DFT results

BaRhGa (space group P4/nmm, #129) was studied in DFT (r2SCAN) (remark: without LO-TO splitting), where its highest phonon wavenumber at q = 0 (without LO–TO splitting) equals 224 cm^-1. Fr₂AsOCl₄F (space group I4mm, #107) (-0.8% uniaxial strain along [001]) was studied in hybrid DFT (HSE06) (remark: without LO-TO splitting), where its highest phonon wavenumber at q = 0 (without LO–TO splitting) equals 870 cm^-1. HfFe₅ (space group Cmmm, #65) was studied in DFT (r2SCAN) (remark: without LO-TO splitting), where its highest phonon wavenumber at q = 0 (without LO–TO splitting) equals 265 cm^-1. CrRh (space group Pmma, #51) was studied in SevenNet-l3i5 (machine-learned potential) (remark: without LO-TO splitting), where its highest phonon wavenumber at q = 0 (without LO–TO splitting) equals 269 cm^-1. B4P3N (space group Imm2) (+1% biaxial strain in the (010) plane) was studied in r²SCAN+rVV10 (remark: without LO-TO splitting), where its highest phonon wavenumber at q = 0 (without LO–TO splitting) equals 1125 cm^-1. Within DFT-PBEsol, InGa3As2Sb2 (space group R3m) (-3% biaxial strain in the (11-20) plane) (remark: without LO-TO splitting) is found to have a highest phonon wavenumber at q = 0 (without LO–TO splitting) of 264 cm^-1. GeSi₃ (space group I-42d, #122) was studied in GFN1-xTB (tight binding) (remark: without LO-TO splitting), where its highest phonon wavenumber at q = 0 (without LO–TO splitting) equals 437 cm^-1. As measured, Si0.75Ge0.25 (diamond-type random alloy, Fd-3m) has a highest zone-centre phonon of 502 cm⁻¹ (film, 300 K, Raman scattering). Within HSE06+D3, AlAsSiSe (space group P3m1) (remark: without LO-TO splitting) is found to have a highest phonon wavenumber at q = 0 (without LO–TO splitting) of 504 cm^-1. SrNiAuZn (space group R3m) was studied in DFT-PBEsol (remark: without LO-TO splitting), where its highest phonon wavenumber at q = 0 (without LO–TO splitting) equals 220 cm^-1. RuRhCdSn (space group F-43m) (on the lattice of RuRhZnSn) was studied in hybrid DFT (HSE06) (remark: without LO-TO splitting), where its highest phonon wavenumber at q = 0 (without LO–TO splitting) equals 237 cm^-1. Ti₂Te (space group P6₃/mmc, #194) was studied in MACE-MPA-0 (machine-learned potential) (remark: without LO-TO splitting), where its highest phonon wavenumber at q = 0 (without LO–TO splitting) equals 240 cm^-1. Within DFT (r2SCAN), FeGa2Si (space group P63/mmc) (-3.6% biaxial strain in the (0001) plane, other dimensions held) (remark: without LO-TO splitting) is found to have a highest phonon wavenumber at q = 0 (without LO–TO splitting) of 463 cm^-1. Sc₃Cu₂Zn (space group P4/mmm, #123) (+1% uniaxial strain along [110], other dimensions held) was studied in DFT-PBEsol (remark: without LO-TO splitting), where its highest phonon wavenumber at q = 0 (without LO–TO splitting) equals 235 cm^-1. Within MACE-MPA-0 (machine-learned potential), B2 PdIn (+0.75% uniaxial strain along [111]) (remark: without LO-TO splitting) is found to have a highest phonon wavenumber at q = 0 (without LO–TO splitting) of 133 cm^-1. Within DFT (r2SCAN), Ga₃AlN₄ (space group R3m, #160) (-1.6% uniaxial strain along [11-20]) (remark: without LO-TO splitting) is found to have a highest phonon wavenumber at q = 0 (without LO–TO splitting) of 790 cm^-1. GaAl₅SbAs₅ (space group P3m1, #156) (-4.5% biaxial strain in the (0001) plane, other dimensions held) was studied in DFT-PBEsol (remark: without LO-TO splitting), where its highest phonon wavenumber at q = 0 (without LO–TO splitting) equals 404 cm^-1. Rb₂Li₄PSb (space group Pmm2, #25) was studied in DFT-PBEsol (remark: without LO-TO splitting), where its highest phonon wavenumber at q = 0 (without LO–TO splitting) equals 451 cm^-1. CdHfAs₂ (space group R-3m, #166) was studied in DFT-PBEsol (remark: without LO-TO splitting), where its highest phonon wavenumber at q = 0 (without LO–TO splitting) equals 189 cm^-1. Within DFT-PBEsol, InGa₄PAs₄ (space group R3m, #160) (remark: without LO-TO splitting) is found to have a highest phonon wavenumber at q = 0 (without LO–TO splitting) of 328 cm^-1. TiMo₄ (space group R-3m, #166) was studied in PET-OMat-S (machine-learned potential) (remark: without LO-TO splitting), where its highest phonon wavenumber at q = 0 (without LO–TO splitting) equals 270 cm^-1. MgPtSn (space group F-43m, #216) was studied in DFT (r2SCAN) (remark: without LO-TO splitting), where its highest phonon wavenumber at q = 0 (without LO–TO splitting) equals 241 cm^-1. Within PET-MAD-S 1.6 (machine-learned potential), CdGa₄P₄S (space group R3m, #160) (remark: without LO-TO splitting) is found to have a highest phonon wavenumber at q = 0 (without LO–TO splitting) of 383 cm^-1. Within hybrid DFT (HSE06), Au2AgZn (space group P4/mmm) (at 6 GPa) (remark: without LO-TO splitting) is found to have a highest phonon wavenumber at q = 0 (without LO–TO splitting) of 184 cm^-1. K₂Li₂SeTe (space group P4mm, #99) (+2.4% uniaxial strain along [110]) was studied in PET-OMat-S (machine-learned potential) (remark: without LO-TO splitting), where its highest phonon wavenumber at q = 0 (without LO–TO splitting) equals 331 cm^-1. AlHf₂Ti (space group P4/mmm, #123) (on the lattice of HgHf2Ti) was studied in DFT-PBEsol (remark: without LO-TO splitting), where its highest phonon wavenumber at q = 0 (without LO–TO splitting) equals 258 cm^-1. Ta₂Ni₃Ir (space group R-3m, #166) was studied in DFT (r2SCAN) (remark: without LO-TO splitting), where its highest phonon wavenumber at q = 0 (without LO–TO splitting) equals 394 cm^-1. Within DFT (r2SCAN), Al₄GeSiO₁₀ (space group Amm2, #38) (remark: without LO-TO splitting) is found to have a highest phonon wavenumber at q = 0 (without LO–TO splitting) of 961 cm^-1. Within DFT-PBEsol, Pd₃Se₂ (space group R32, #155) (remark: without LO-TO splitting) is found to have a highest phonon wavenumber at q = 0 (without LO–TO splitting) of 223 cm^-1. ferroelectric lithium tantalate (-1.5% uniaxial strain along [0001]) was studied in PET-OMat-S (machine-learned potential) (remark: without LO-TO splitting), where its highest phonon wavenumber at q = 0 (without LO–TO splitting) equals 894 cm^-1. Within rVV10, GaSeI (space group P2₁/m, #11) (remark: without LO-TO splitting) is found to have a highest phonon wavenumber at q = 0 (without LO–TO splitting) of 267 cm^-1. HfVSe2Te2 (space group P2/m) was studied in rVV10 (remark: without LO-TO splitting), where its highest phonon wavenumber at q = 0 (without LO–TO splitting) equals 226 cm^-1. Within DFT (r2SCAN), BaMnO₂ (space group Cmcm, #63) (remark: without LO-TO splitting) is found to have a highest phonon wavenumber at q = 0 (without LO–TO splitting) of 538 cm^-1.